DFT results

r2SCAN meta-GGA run on NbBeB (P6_3/mmc) finished: D_calc = 6.20 g/cm^3, energy above the lowest-energy combination of other phases = 12 meV atom⁻¹, cohesive energy (E_coh) = 6.17 eV per atom, D(EF) = 0.12 per eV per atom
r2SCAN, of the electrons alone, at long wavelengths run on K3BeF5 (I4/mcm) finished: birefringence δ = 0.001, optical index n = 1.403
PBEsol, fully quasi-harmonic run on Zr2CN (R-3m) finished: mean linear thermal expansion coefficient at 300 K (full QHA, PBEsol) = 6.2 10⁻⁶/K
r2SCAN meta-GGA run on Na2OsO4 (Cmmm) finished: D_calc = 4.96 g/cm^3, energy above the lowest-energy combination of other phases = 55 meV atom⁻¹, cohesive energy (E_coh) = 4.56 eV per atom
r2SCANh run on TlCrSn2Se6 (P-31m) finished: energy gap at the r²SCANh level = 1.21 eV, minimum direct gap minus fundamental gap from r2SCANh = 0.05 eV
Boltzmann equation in PET-MAD, on a structure that the potential relaxed and DFT didn't run on GaB2P3O12 (C2), temperature: 300 finished: Tr(κL)/3 at 300 K (BTE, ML interatomic potential) = 11.45 W/(m K), largest eigenvalue of the κl tensor at 300 K (MLIP + BTE) = 14.51 W/(m K), MLIP-BTE phonon thermal conductivity at 300 K, minimised over all directions = 9.86 W/(m K), ratio of κL along the most conductive direction to that along the least conductive at 300 K (Boltzmann transport, ML interatomic potential) = 1.47, Tr(κL)/3 of the isotope-pure crystal at 300 K from the phonon Boltzmann equation with an ML interatomic potential = 11.51 W/(m K), mean relative phonon linewidth at 300 K (BTE, machine-learning potential) = 1.1 %
r2SCAN meta-GGA run on LiTc3Pd2 (R3m), NM calculation finished: cell volume per atom = 14.2 Å³/atom
r2SCAN meta-GGA run on Bi2O2Se (I4/mmm) finished: cell volume per atom = 18.6 Å³/atom; vs measured: volume 18.49 Å³/atom (diffraction)
r2SCAN+rVV10 run on In3Sn4P3S4 (R3m) finished: cell volume per atom = 25.0 Å³/atom
HSE06 hybrid DFT run on PbBi2Po2S2 (R-3m) finished: calculated lowest direct bandgap = 0.48 eV
HSE06 hybrid DFT run on RbClO3 (R3m) finished: net magnetization = 0.00 μ_B/atom
r2SCAN meta-GGA run on CsLiWO4 (P6_3) finished: cell volume per atom = 20.2 Å³/atom
r2SCAN+rVV10 run on BaHgCl2F (I4/mmm) finished: D_calc = 5.87 g/cm^3, energy above the lowest-energy combination of other phases = 48 meV atom⁻¹, cohesive energy (E_coh) = 3.77 eV per atom
r2SCAN meta-GGA run on Be2PH2Cl3 (C2) finished: cell volume per atom = 18.0 Å³/atom
GGA-PBEsol run on KLi4Sb4 (Immm) finished: D_calc = 4.47 g/cm^3, D(EF) = 0.28 per eV per atom
DD-r2SCANH with spin-orbit coupling run on CsTaMoO6 (Cc) finished: calculated band gap = 4.88 eV